## TlMgNa₂ (P6₃/mmc)
DFT (r2SCAN) results
shear elastic modulus: 10 GPa
Young's modulus E: 25 GPa

## half-Heusler PtScSb, temperature: 300, mass of: Sc, mass: 88.9
Boltzmann equation in r2SCAN, with Sc's mass set to 88.9 results
average lattice thermal conductivity at 300 K (BTE, r2SCAN) with the atomic mass of one element changed: 12.46 W m⁻¹ K⁻¹
r2SCAN Boltzmann-transport lattice thermal conductivity κ_l along the best-conducting direction at 300 K after mass substitution on one element: 12.46 W m⁻¹ K⁻¹
minimum over directions of the lattice thermal conductivity κ_l at 300 K from r2SCAN Boltzmann transport with mass substitution on one element: 12.46 W m⁻¹ K⁻¹
ratio of maximum to minimum directional lattice thermal conductivity at 300 K from the Boltzmann transport equation with r2SCAN and an altered atomic mass for one element: 1.00
isotopically pure average lattice thermal conductivity at 300 K (r2SCAN, BTE, one element's mass changed): 12.58 W m⁻¹ K⁻¹
r²SCAN BTE mode-averaged phonon linewidth normalized by frequency at 300 K with mass substitution on one element: 0.41 %

## (001)-oriented CuAg₂AsS₄ surface (I-4)
DFT (r2SCAN) results
specific surface energy: 0.32 J m-2

## ordered MgSe₀.₅S₀.₅ (P-4m2)
r2SCAN+rVV10 results
Debye velocity v_D: 2.90 km/s
max. P-wave velocity V_P over all directions: 5.84 km/s
min. single-crystal sound speed (all directions): 1.92 km/s
Z_ac (polycrystalline): 14.9 MRayl
Cahill minimum thermal conductivity κ_min at 300 K: 0.65 W m⁻¹ K⁻¹

## BeLi₂I₄ (Pnma)
r2SCAN+rVV10 results
theoretical density: 4.28 g/cm3
energy above the convex hull of competing phases: 2 meV atom⁻¹
energy of cohesion: 2.91 eV per atom

## ordered Hg₀.₅Cd₀.₅Te (R3m)
Boltzmann equation in r2SCAN+rVV10 results
off-diagonal fraction κ_OD/κ_L at 300 K (BTE, r2SCAN): 6.77 %
ratio of maximum to minimum directional lattice thermal conductivity at 300 K from the Boltzmann transport equation with the r2SCAN functional: 1.29
r2SCAN BTE phonon thermal conductivity κ_ph in the direction of poorest heat conduction at 300 K: 0.91 W m⁻¹ K⁻¹
mean phonon Γ/ω at 300 K (r2SCAN BTE): 5.70 %
average κ_lat (r2SCAN+vdW, 300 K): 1.09 W m⁻¹ K⁻¹

## SnAlLiSe₄ (I-4)
TASK results
TASK-calculated energy separation between the lowest direct gap and the fundamental gap: 0.34 eV

## Mg2TaN3 (Cmc21)
hybrid DFT (HSE06) results
calculated energy band gap: 4.15 eV

## Ni6AlTe2 (I4mm)
r2SCAN+rVV10 results
shear elastic modulus: 56 GPa
Young's modulus E: 148 GPa

## OsMoNb₂ (F-43m)
DFT (r2SCAN) results
shear elastic modulus: 122 GPa
Young's modulus E: 317 GPa

## In₂MgGeN₄ (I-42m)
r2SCAN+rVV10 results
compression modulus: 152 GPa

## CuSbS₃ (R-3)
r2SCAN+rVV10 with independent particles and HSE06's gap, where absorption reaches 1 per μm results
remark: by direct transitions alone, 0.12 eV above the indirect gap
absorption onset (α = 1 μm⁻¹): 0.99 eV

## InCoSc₂ (P4/mmm), element: Co, hole: whole
r2SCAN, with a whole hole results
absorption cross-section at the first Co K-edge peak with a full core hole: 0.019 Mb

## Na3CuO2 (Ibam)
DFT (r2SCAN) results
theoretical density: 3.39 g/cm3
energy above the convex hull of competing phases: 7 meV atom⁻¹
energy of cohesion: 3.37 eV per atom

## RhZr₃O (Cmcm)
Boltzmann equation in r2SCAN results
off-diagonal fraction κ_OD/κ_L at 300 K (BTE, r2SCAN): 4.49 %
mean phonon Γ/ω at 300 K (r2SCAN BTE): 2.04 %

## (100)-oriented CoSb2-type iridium pernitride surface
DFT (r2SCAN) results
specific surface energy: 1.77 J m-2

## Ca3In2Si3O12 (Ia-3d)
r2SCANh results
calculated energy band gap: 5.51 eV

## magnesium tin nitride (MgSnN₂) (Pna2₁)
hybrid DFT (HSE06) results
calculated minimum direct band gap: 2.27 eV
experimental value: MgSnN2 (alloy, Fm-3m): band gap 2.3 eV

## CrB-type strontium monosilicide
DFT (PBEsol) results
logarithmically averaged phonon energy ħω_log: 19.1 meV
λ × mean-squared phonon energy: 115 meV²

## GaNi₇As₂ (I4/mmm)
DFT (r2SCAN) results
hyperbolic window width ΔE: 0.00 eV
C*_ab: 11
L*: 83
redness (a*): -2
b* value: 11
smallest principal value of ħω_p: 3.98 eV

## SnGa₂MgN₄ (I-42m)
DFT (r2SCAN) results
magnetization M: 0.00 μB/atom

## BaZnTe2O7 (Ama2)
DFT (r2SCAN) results
compression modulus: 88 GPa

## WHo₃O₇ (C222₁)
r2SCAN+U, with HSE06's ε∞ results
total (electronic + ionic) dielectric constant: 27.8

## matlockite-type SrBrF (P4/nmm)
DFT (r2SCAN) results
compression modulus: 42 GPa
experimental value: bulk modulus 52 GPa

## ZnSb2O6 (P42/mnm)
DFT (r2SCAN) results
r2SCAN-BTE κ_l ∥ a at 300 K: 18.97 W m⁻¹ K⁻¹
phonon thermal conductivity along b at 300 K from r²SCAN Boltzmann transport calculations: 18.97 W m⁻¹ K⁻¹
lattice contribution to the c-axis thermal conductivity at 300 K from Boltzmann transport theory at the r2SCAN level: 19.82 W m⁻¹ K⁻¹
phonon MFP at 50% of cumulative κ_L at 300 K from the Boltzmann transport equation with r2SCAN: 69.7 nm
isotopically pure average lattice thermal conductivity at 300 K (r2SCAN, BTE): 19.76 W m⁻¹ K⁻¹
fractional four-phonon contribution to the inverse lifetime of heat-carrying phonons at 300 K from Boltzmann transport theory at the r2SCAN level: 6.0 %

## SrCaO2 (P4/mmm)
r2SCAN0 results
magnetization M: 0.00 μB/atom

## Nb₃Ti₂B₆ (Cmmm)
phonons alone in PBEsol, at 300 K results
electron λ_mfp(300 K): 19.8 nm

## (10-10)-oriented ordered Zr₀.₅Ti₀.₅As surface (P6₃mc)
DFT (r2SCAN) results
WF: 4.21 eV

## (331)-oriented ordered In₀.₇₅Al₀.₂₅As surface (P-43m)
DFT (r2SCAN) results
remark: may be polar
specific surface energy: 0.82 J m-2

## ScAsO₃ (Pnma)
a symmetry test for piezoelectricity results
maximum energy harvesting figure of merit e31,f²/ε: 0.0 GPa
hydrostatic piezoelectric strain constant: 0.0 pC/N
max. piezoelectric shear coefficient d_shear: 0.0 pC/N
maximum thickness-shear electromechanical coupling coefficient k²: 0.0 %

## La2NiO4 (P42/ncm)
r2SCAN+U results
theoretical density: 6.95 g/cm3
energy above the convex hull of competing phases: 10 meV atom⁻¹
experimental value: La2NiO4 (Fmmm): density 7.02 g/cm³ (powder, 298 K, from literature cell parameters, X-ray density)

## (105)-oriented BiGa₂Sc₅ surface (I4/mcm)
DFT (r2SCAN) results
specific surface energy: 1.16 J m-2